DFT results

At the HSE06 level, Cs4Ca2Cl4IBr3 (Amm2) (uniaxial [010] strain of -1%) shows an a-axis lattice constant of 7.747 Å, a lattice constant b of 7.643 Å, a lattice parameter c of 18.59 Å, a D_calc of 3.379 g/cm^3, an average nearest-neighbor distance of 3.078 Å and a minimum first-shell coordination distance d_min of Cl of 2.717 Å.

According to PBEsol, CsHTe (P21/m) has an a-axis lattice constant of 5.035 Å, a lattice constant b of 5.920 Å, a lattice parameter c of 7.773 Å, a D_calc of 3.892 g/cm^3, an average nearest-neighbor distance of 2.248 Å and a conventional unit-cell parameter β of 105.6 °.

At the r2SCAN+D3(BJ) level, C22H4F8O2 (P-1) (under an applied pressure of 6 GPa) shows an a-axis lattice constant of 4.808 Å, a lattice constant b of 4.778 Å, a lattice parameter c of 13.98 Å, a D_calc of 2.405 g/cm^3, an average nearest-neighbor distance of 1.273 Å and a minimum first-shell coordination distance d_min of H of 1.072 Å. In the lab, C22H4F8O2 (P-1) shows a = 4.894, b = 5.627, c = 14.684 Å (single crystal, 296 K, single-crystal X-ray diffraction, on the paper's own axes).

According to PBEsol, MnS (P42/mnm) has an a-axis lattice constant of 6.535 Å, a lattice parameter c of 3.696 Å, a D_calc of 3.661 g/cm^3, an average nearest-neighbor distance of 2.306 Å, a minimum first-shell coordination distance d_min of Mn of 2.306 Å and a distance from manganese to the furthest atom in its first coordination sphere of 2.313 Å. In the lab, MnS (α, cubic, Fm-3m) shows a density of 4 g/cm³ (298 K).

At the r²SCAN level, InBi (P4/nmm) shows an a-axis lattice constant of 4.873 Å, a lattice parameter c of 5.310 Å, a D_calc of 8.528 g/cm^3, an average nearest-neighbor distance of 3.087 Å, a minimum first-shell coordination distance d_min of Bi of 3.087 Å and a distance from bismuth to the furthest atom in its first coordination sphere of 3.087 Å. When it is measured, a = 5.015 Å (tetragonal PbO (B10) type, X-ray diffraction).

At the r²SCAN level, SrCaMg2Cu4 (P4/mmm) shows an a-axis lattice constant of 3.450 Å, a lattice parameter c of 26.52 Å, a D_calc of 4.528 g/cm^3, an average nearest-neighbor distance of 2.729 Å, a minimum first-shell coordination distance d_min of Cu of 2.465 Å and a distance from copper to the furthest atom in its first coordination sphere of 2.755 Å.

At the PBEsol level, Mg4Se3S (P-43m) shows an a-axis lattice constant of 5.864 Å, a D_calc of 3.016 g/cm^3 and an average nearest-neighbor distance of 2.505 Å.

According to r2SCAN+D3(BJ), chloranil (C6Cl4O2) (under an applied pressure of 4.5 GPa) has an a-axis lattice constant of 8.091 Å, a lattice constant b of 5.102 Å, a lattice parameter c of 8.369 Å, a D_calc of 2.461 g/cm^3, an average nearest-neighbor distance of 1.414 Å and a minimum first-shell coordination distance d_min of C of 1.212 Å. As measured, C6Cl4O2 (P21/c) has a = 8.575, b = 5.69, c = 8.7 Å (single crystal, 100 K, single-crystal X-ray diffraction, on the paper's own axes).

At the r²SCAN level, TiAu8 (I4/mmm) shows an a-axis lattice constant of 8.945 Å, a lattice parameter c of 3.922 Å, a D_calc of 17.18 g/cm^3 and an average nearest-neighbor distance of 2.840 Å.

According to r²SCAN, Sr3N2 (C2/m) has an a-axis lattice constant of 15.94 Å, a lattice constant b of 4.064 Å, a lattice parameter c of 10.08 Å, a D_calc of 4.517 g/cm^3, an average nearest-neighbor distance of 2.559 Å and a conventional unit-cell parameter β of 100.6 °.

According to PBEsol, Cu2CoCrO4 (P-3m1) (parallel spin alignment) has an a-axis lattice constant of 2.889 Å, a lattice parameter c of 11.28 Å, a D_calc of 6.152 g/cm^3 and an average nearest-neighbor distance of 1.860 Å.

At the PBEsol level, alpha-NaHg (under an applied pressure of 1 GPa) shows an a-axis lattice constant of 6.747 Å, a lattice constant b of 10.85 Å, a lattice parameter c of 5.115 Å, a D_calc of 7.931 g/cm^3, an average nearest-neighbor distance of 3.061 Å and a minimum first-shell coordination distance d_min of Na of 3.072 Å. When NaHg (Cmcm) is measured, a = 7.19, b = 10.79, c = 5.21 Å (diffraction, on the paper's own axes).

At the HSE06 level, Pb5Hf3Ti2O15 (R3m) (under an applied pressure of 10 GPa) shows an a-axis lattice constant of 5.621 Å, a lattice parameter c of 34.73 Å, a D_calc of 9.998 g/cm^3, an average nearest-neighbor distance of 2.052 Å, a minimum first-shell coordination distance d_min of Pb of 2.452 Å and a distance from lead to the furthest atom in its first coordination sphere of 2.543 Å.

At the HSE06 level, ZnSe (R3m) (biaxial ε_∥ = +0.5%, (0001) plane) shows an a-axis lattice constant of 4.048 Å, a lattice parameter c of 39.42 Å, a D_calc of 5.143 g/cm^3, an average nearest-neighbor distance of 2.472 Å, a minimum first-shell coordination distance d_min of Zn of 2.470 Å and a distance from zinc to the furthest atom in its first coordination sphere of 2.475 Å. In experiments on unstrained ZnSe (zincblende, F-43m), the density is 5.262 g/cm³.

At the r2SCAN+D3(BJ) level, C8H8BrNO2 (P21) (under an applied pressure of 1 GPa) shows an a-axis lattice constant of 3.707 Å, a lattice constant b of 9.025 Å, a lattice parameter c of 11.59 Å, a D_calc of 1.993 g/cm^3, an average nearest-neighbor distance of 1.184 Å and a minimum first-shell coordination distance d_min of N of 1.008 Å. Experimentally, C8H8BrNO2 (P21) has a = 3.985, b = 9.108, c = 12.141 Å (single crystal, 296 K, single-crystal X-ray diffraction, on the paper's own axes).

According to r²SCAN, Ti6Ga2P (P-62m) has an a-axis lattice constant of 6.948 Å, a lattice parameter c of 3.421 Å, a D_calc of 5.312 g/cm^3 and an average nearest-neighbor distance of 2.583 Å.

According to r²SCAN, HfSiC2 (R3m) (uniaxial [0001] strain of +2.25%) has an a-axis lattice constant of 3.284 Å, a lattice parameter c of 68.00 Å, a D_calc of 7.233 g/cm^3, an average nearest-neighbor distance of 1.998 Å, a minimum first-shell coordination distance d_min of Si of 1.904 Å and a distance from silicon to the furthest atom in its first coordination sphere of 1.994 Å.

At the r2SCAN+D3(BJ) level, C38H22 (P21/c) (under an applied pressure of 1 GPa) shows an a-axis lattice constant of 11.29 Å, a lattice constant b of 5.747 Å, a lattice parameter c of 17.79 Å, a D_calc of 1.396 g/cm^3, an average nearest-neighbor distance of 1.155 Å and a minimum first-shell coordination distance d_min of C of 1.079 Å. In the lab, C38H22 (P21/c) shows a = 11.787, b = 5.957, c = 18.334 Å (single crystal, 173 K, single-crystal X-ray diffraction, on the paper's own axes).

According to HSE06, CaInVF6 (P312) (-1% uniaxial strain along [0001]) has an a-axis lattice constant of 5.762 Å, a lattice parameter c of 5.731 Å, a D_calc of 3.223 g/cm^3, an average nearest-neighbor distance of 2.084 Å, a minimum first-shell coordination distance d_min of V of 1.953 Å and a distance from vanadium to the furthest atom in its first coordination sphere of 1.953 Å.

At the HSE06 level, scheelite-type YVO4 (under an applied pressure of 1.5 GPa) shows an a-axis lattice constant of 5.005 Å, a lattice parameter c of 11.16 Å, a D_calc of 4.845 g/cm^3, an average nearest-neighbor distance of 1.816 Å, a minimum first-shell coordination distance d_min of O of 1.711 Å and a distance from oxygen to the furthest atom in its first coordination sphere of 1.711 Å. Experiment gives YVO4 (I41/a) at ambient pressure a = 5.032, c = 11.233 Å (powder, synchrotron X-ray diffraction). Experiment gives YVO4 (I41/amd) at ambient pressure a density of 4.22 g/cm³ (298 K).

At the r²SCAN level, SrTi3O7 (P21/m) (uniaxial [100] strain of -2%) shows an a-axis lattice constant of 6.511 Å, a lattice constant b of 3.835 Å, a lattice parameter c of 10.78 Å, a D_calc of 4.271 g/cm^3, an average nearest-neighbor distance of 1.904 Å and a minimum first-shell coordination distance d_min of O of 1.767 Å.

According to r²SCAN, Bi2InS4I (C2/m) has an a-axis lattice constant of 12.72 Å, a lattice constant b of 3.954 Å, a lattice parameter c of 9.867 Å, a D_calc of 5.904 g/cm^3, an average nearest-neighbor distance of 2.735 Å and a conventional unit-cell parameter β of 116.8 °.

According to r²SCAN, PbCd3S3Te (R3m) has an a-axis lattice constant of 4.234 Å, a lattice parameter c of 45.55 Å, a D_calc of 5.412 g/cm^3 and an average nearest-neighbor distance of 2.654 Å.

According to r²SCAN, Sr6Pt2Au (P-31m) (biaxial ε_∥ = +2.4%, (0001) plane) has an a-axis lattice constant of 7.710 Å, a lattice parameter c of 6.993 Å, a D_calc of 5.133 g/cm^3, an average nearest-neighbor distance of 3.054 Å, a minimum first-shell coordination distance d_min of Sr of 3.035 Å and a distance from strontium to the furthest atom in its first coordination sphere of 3.206 Å.

According to r²SCAN, Sn2Si5C (I-4) (biaxial ε_∥ = +1.2%, (001) plane) has an a-axis lattice constant of 5.549 Å, a lattice parameter c of 10.45 Å, a D_calc of 4.024 g/cm^3, an average nearest-neighbor distance of 2.168 Å, a minimum first-shell coordination distance d_min of Si of 1.951 Å and a distance from silicon to the furthest atom in its first coordination sphere of 2.364 Å.

According to PBEsol, Sr2VNbO6 (C2/m) (spin-polarized, FM) has an a-axis lattice constant of 9.595 Å, a lattice constant b of 5.539 Å, a lattice parameter c of 5.540 Å, a D_calc of 5.734 g/cm^3, an average nearest-neighbor distance of 2.098 Å and a conventional unit-cell parameter β of 125.3 °.

At the HSE06 level, Cd5MgSe4Te2 (P3m1) shows an a-axis lattice constant of 4.427 Å, a lattice parameter c of 21.62 Å, a D_calc of 5.236 g/cm^3, an average nearest-neighbor distance of 2.681 Å, a minimum first-shell coordination distance d_min of Se of 2.577 Å and a distance from selenium to the furthest atom in its first coordination sphere of 2.688 Å.

At the HSE06 level, SrCaMgPAs (Cmc21) shows an a-axis lattice constant of 4.309 Å, a lattice constant b of 16.62 Å, a lattice parameter c of 7.255 Å, a D_calc of 3.297 g/cm^3, an average nearest-neighbor distance of 2.757 Å and a minimum first-shell coordination distance d_min of Mg of 2.552 Å.

At the r2SCAN+D3(BJ) level, C2H8N4O3 (P21/c) (under an applied pressure of 1.5 GPa) shows an a-axis lattice constant of 8.745 Å, a lattice constant b of 4.851 Å, a lattice parameter c of 12.51 Å, a D_calc of 1.704 g/cm^3, an average nearest-neighbor distance of 1.074 Å and a minimum first-shell coordination distance d_min of H of 0.980 Å.

At the PBEsol level, cubic Mn3Ga (Fm-3m) (at 3 GPa) shows an a-axis lattice constant of 5.693 Å, a D_calc of 8.441 g/cm^3, an average nearest-neighbor distance of 2.465 Å, a minimum first-shell coordination distance d_min of Ga of 2.465 Å, a distance from gallium to the furthest atom in its first coordination sphere of 2.465 Å and a ΔV/V_0 of -1.624 %. Experimentally, Mn3Ga (D0_3, Fm-3m) has a = 5.91 Å (cubic, out-of-plane parameter, film on V (001)). Experimentally, Mn3Ga (tetragonal, I4/mmm) at ambient pressure has a density of 7184 kg/m³ (300 K, from X-ray cell).

At the r²SCAN level, Ti2Tl3 (Fdd2) shows an a-axis lattice constant of 10.77 Å, a lattice constant b of 14.43 Å, a lattice parameter c of 5.531 Å, a D_calc of 10.95 g/cm^3, an average nearest-neighbor distance of 2.919 Å and a minimum first-shell coordination distance d_min of Tl of 2.909 Å.

At the r2SCAN+D3(BJ) level, CdGeTeO6 (P-31m) (biaxial ε_∥ = -1.5%, (0001) plane) shows an a-axis lattice constant of 5.085 Å, a lattice parameter c of 9.783 Å, a D_calc of 6.195 g/cm^3, an average nearest-neighbor distance of 1.940 Å, a minimum first-shell coordination distance d_min of Ge of 1.897 Å and a distance from germanium to the furthest atom in its first coordination sphere of 1.897 Å.